cubic BZO in #221 / DFT-LDA (remark: doubtful) / low-frequency dielectric constant 55.1; vs lab value: static permittivity = 40 (ceramic, at 7 GHz)
TiZr2C3 in #71 / PBE+rVV10L / near-Fermi-level density of states (DOS, window half-width ≈ 0.2 eV) 0.154 states/eV per atom
In2B5P7 in #160 / GGA-PBE / near-Fermi-level density of states (DOS, window half-width ≈ 0.4 eV) 0.223 states/eV per atom
Si2CGe in #122, -1% isotropic strain within the (001) plane / GGA-PBEsol / lowest q = 0 optical phonon frequency ν_opt (minus sign if imaginary) 145.9 cm^-1
ZrTi2N3 in Immm / r²SCAN / lattice parameter a 3.088 Å / unit-cell parameter b 4.383 Å / c 9.275 Å / density 6.059 g cm⁻³ / average nearest-neighbor distance 2.136 Å / shortest N–neighbor distance in the first coordination shell 2.108 Å
Sr2TiSnO6 in I4/m, +3% uniaxial strain along [001] / GGA-PBE / average volume per atom 13.1 Å^3/atom
Zn2ScGe in #123 / SevenNet-0 (machine-learned potential) / C44 18.12 GPa / isotropic Poisson ratio (VRH) 0.393 / polycrystalline longitudinal elastic wave velocity v_l 4.425 km/s / speed of sound (shear waves, polycrystal) 1.860 km/s / θ_D^el 243.9 K
Ni2Pt2GeSi3 in #6 / GGA-PBEsol / E_form -0.62 eV per atom
PtPd4Fe5 in #123 / WC / net spin moment 1.64 μ_B/atom
TiSnMg2O6 in #123 / GGA-PBE / calculated lowest direct band-gap energy E_dir 2.019 eV
Ta3HfSi4 in #25 / GGA-PBE / average volume per atom 16.6 Å^3/atom
Hf2ZrTiS8 in P2/m / SevenNet-0+D3(BJ) (machine-learned potential) / G_VRH 24.94 GPa / modulus of elasticity (Hill average) 63.21 GPa
Pb6Se3TeS2 in #3 / GGA-PBE (remark: doubtful: it includes the strain energy of another functional's geometry) / E_form -0.51 eV per atom
GaInS3 in #12, +1% isotropic strain within the (001) plane / rev-vdW-DF2 (remark: doubtful) / hole effective mass (harmonic mean over directions) 1.089 m₀
TiHfPb2O6 in #123 / DFT-LDA (remark: doubtful) / hole effective mass (harmonic mean over directions) 0.448 m₀
beta-mercuric sulfide in #216 / DFT-LDA / bulk modulus B 67 GPa; vs lab value: HgS (phase not stated): bulk modulus = 68.6 GPa
Sc4C3N in #221 / GGA-PBEsol / density 3.949 g cm⁻³ / average nearest-neighbor distance 2.295 Å / lattice parameter a 4.589 Å / ⟨d_NN⟩ (Sc site, 6-fold coordination) 2.295 Å
Ga2TeSe in #186 / DFT-LDA / calculated band gap 0.30 eV; vs lab value: GaTe0.5Se0.5 (alloy, monoclinic, C2/m): band gap = 1.8 eV (nanostructure, photoluminescence)
Ge2SbBiTe5 in P3m1 / r2SCAN+rVV10 / average volume per atom 30.7 Å^3/atom
Sn2Ge5Si in #156 / DFT-LDA / average volume per atom 25.1 Å^3/atom
Ti3ZrO8 in #65 / GGA-PBE (remark: doubtful) / CBM effective mass 1.04 m₀
NiFe in R-3m / GGA-PBE / lattice parameter a 2.517 Å / c 12.40 Å / density 8.389 g cm⁻³ / average nearest-neighbor distance 2.517 Å; vs lab value: NiFe (tetrataenite, P4/mmm): density = 8.275 g/cm³ (calculated from cell)
TiPtNi2Si4 in Pm, at 10 GPa / WC (remark: doubtful: the average over energy may be far from the value at the Fermi level itself, and can even change the other way) / near-Fermi-level density of states (DOS, window half-width ≈ 0.2 eV) 0.534 states/eV per atom
rhombohedral aluminum trifluoride, +2% isotropic strain within the (0001) plane / PET-OMat-S (machine-learned potential) / E(ε) − E(0) 0.933 meV per atom / half-trace of the in-plane stress tensor (compression negative) 0.099 GPa
ZnHgSe2 in #160 / r2SCAN+D3(BJ) / E_form -0.49 eV per atom
Ge5SiN8 in I-4 / GGA-PBE / CBM effective mass 0.25 m₀
Zr5SiN8 in #216 / GGA-PBE (remark: doubtful) / average ε_∞ 11.23 / direction-averaged n(0) 3.351
HfZr3SSe7 in P3m1 / PBE+D3(BJ) / E_form -1.38 eV per atom
copper monoselenide in #225 / DFT-LDA (remark: doubtful: it includes the strain energy of another functional's geometry) / E_form -0.07 eV per atom; vs lab value: CuSe (α, P63/mmc): formation enthalpy = -39.5 kJ/mol (298.15 K, direct synthesis calorimetry)
TiHf3O8 in #71, +3% [100] uniaxial strain / PET-OMat-S (machine-learned potential) / E(ε) − E(0) 12.12 meV per atom / uniaxial tensile stress (negative in compression) 10.42 GPa
Al2Zr5C3 in #166, ε = +3% along [11-20], all other strain components zero / GGA-PBEsol / near-Fermi-level density of states (DOS, window half-width ≈ 0.2 eV) 0.297 states/eV per atom / E(ε) − E(0) 13.05 meV per atom / uniaxial tensile stress (negative in compression) 8.361 GPa
Bi2CoNiO6 in P4mm, -2% uniaxial strain along [001] / DFT-LDA / net spin moment 0.00 μ_B/atom